Simulation summary

According to r2SCAN, Pb2Si4C3Ge3 (Cm, #8) has an average volume per atom of 18.7 Å³/atom. At the r2SCAN level, IrAl3 (Pm-3m) (remark: doubtful: it includes the strain energy of another functional's geometry) shows an E_f of -0.56 eV atom⁻¹. According to PET-OMat-S (machine-learned potential), GaAlAsSb (Pm, #6) has an E_f of -0.24 eV atom⁻¹. At the PBEsol level, a (10-10) film of Ag (about 10 Å thick) shows a workfunction of 4.54 eV. According to LDA, a (11-20)-oriented surface of BeGePAs (R3m, #160) (film 5.7 angstroms in thickness) (remark: doubtful) has an electronic DOS in a window of about ±0.2 eV centered on the Fermi energy of 0.268 states/eV per atom. According to PBE, a (11-20)-oriented surface of NiCoSi4 (R-3m, #166) (film 3.8 angstroms in thickness) has a workfunction of 4.71 eV. At the rev-vdW-DF2 level, Mo4SOSe3Te3 (Pm) shows a theoretical band gap Eg of 0.00 eV. At the PET-OMAD-S (machine-learned potential) level, Pb substituting for Bi in Ag3Bi (Pm-3m) (1 in 8) shows a ΔE_sub of 0.12 eV. According to PBE+D3(BJ), a Sb(Te) center (site 5 of 5) in Hg6CdSe2Te5 (R3m, #160) (doped with 6.67% antimony) (remark: doubtful: the moment doesn't fit the electron count, so bands are partly filled on this k-mesh) has a theoretical highest occupied to lowest unoccupied eigenvalue gap of 0.000 eV. According to PBE, a C(N) center (site 3 of 4) in Sc2YN3 (C2/m, #12) (1 of 12 replaced) has a lattice constant a of 17.16 Å, a b lattice parameter of 3.298 Å, a c of 5.723 Å, a mean dopant-site bond length (CN = 6) of 2.366 Å and a per-atom volume change ΔV/V0 of 0.855 %. At the SevenNet-l3i5 (machine-learned potential) level, a neutral Cu interstitial in In2GeSiO7 (Cm) (33-atom cell, from the pure elements) shows an energy of formation of 2.39 eV. According to LDA, a (101)-oriented surface of ThCr2Si2-type Rh2BaAs2 (film 7.7 angstroms in thickness) has a workfunction of 3.69 eV. At the PBEsol level, Ni2GeSi (Pmn21) shows an electronic DOS in a window of about ±0.2 eV centered on the Fermi energy of 0.311 states/eV per atom. According to LDA, a 2D sheet of Sn2S3Se (Cm, #8) (2L) has a hole effective mass (harmonic mean over directions) of 0.426 m_e. At the optB86b-vdW level, a 2D sheet of MoSTe (P-3m1, #164) (1 ML) (remark: doubtful: it includes the strain energy of another functional's geometry) shows an E_f of -0.50 eV atom⁻¹. According to LDA, bcc indium has a bulk elastic modulus of 47 GPa. Experiment gives In (tetragonal, I4/mmm) a bulk modulus of 41.1 GPa (298 K). According to PBE, Re3MoS3Se2Te3 (Cm) has an electronic DOS in a window of about ±0.4 eV centered on the Fermi energy of 0.378 states/eV per atom. According to PBE+D3(BJ), the (11-20) surface of Cs2O (R-3m) (6.4 Å film) has a theoretical Eg (direct) of 0.631 eV. In experiments on bulk Cs2O (R-3m), the smallest direct gap is 2.2 eV (powder, 4.2 K, optical absorption). At the PBE+D3 level, the (001) surface of ZnAl2 (Immm) (4.2 Å film) shows a workfunction of 4.29 eV. At the r2SCAN level, a (110)-oriented film of CoFe (with a thickness of about 10 Å) shows a workfunction of 4.92 eV. At the PET-OMAD-S (machine-learned potential) level, SnTiTe4 (Imma, #74) shows an arithmetic mean of the Voigt and Reuss shear moduli of 9.24 GPa and a Young's modulus (Voigt–Reuss–Hill average) of 24.89 GPa. At the PET-OMat-S (machine-learned potential) level, an Au(Mg) center in rutile magnesium fluoride (P4_2/mnm, #136) (1-in-8 doping, with +1.5% equibiaxial strain parallel to (001)) shows a ΔE_sub of 8.97 eV. At the PBEsol level, an O(i)× center in Al2In5P7 (R3m, #160) (42-atom simulation cell) shows a displacement d_max of the most displaced host atom of 0.418 Å. According to vdW-DF-cx, a Va(O)× center (site 2 of 2) in lithium orthotitanate (Li4TiO4) (Cmcm, #63) (36-atom simulation cell) has a theoretical largest energy gap near the Fermi level of 2.756 eV and a theoretical highest occupied to lowest unoccupied eigenvalue gap of 1.573 eV. According to HSEsol, a sheet of WMoS4 (Pmmn) (1 layer) has a theoretical band gap Eg of 2.39 eV. In experiments on WMoS4 (alloy, P63/mmc), the optical gap is 1.87 eV (1 layer, reflectance contrast at room temperature). According to HSE06@PBE, AlGaO3 (R3m, #160) has a theoretical band gap Eg of 4.68 eV. In experiments on AlGaO3 (alloy, R-3c), the band gap is 6.45 eV (film, XPS energy-loss onset). According to LDA, a (11-20)-oriented surface of Hg2STe (P3m1, #156) (film 8.8 angstroms in thickness) has an ionization energy of 5.51 eV. According to LDA, a (010)-oriented surface of NiPdSi2 (Pmc2_1, #26) (film 17.8 angstroms in thickness) has a workfunction of 4.62 eV. At the HSE06 level, a 2D sheet of 2H-WSSe (3L) shows a theoretical band gap Eg of 0.85 eV. In the lab, WSSe (P3m1) shows an optical gap of 1.89 eV (film, 1 layer, 4 K, reflectance contrast and photoluminescence). At the HSE06@PBE level, a (110)-oriented surface of GeSiO4 (I4_1md, #109) (film 6.5 angstroms in thickness) shows an E_vac − E_CBM of 5.02 eV. At the PBEsol level, alpha-stannous oxide (P4/nmm, #129) shows an electronic DOS in a window of about ±0.2 eV centered on the Fermi energy of 0.041 states/eV per atom. At the PBE level, Zn4Se3O (Amm2, #38) shows an E_f of -0.74 eV atom⁻¹.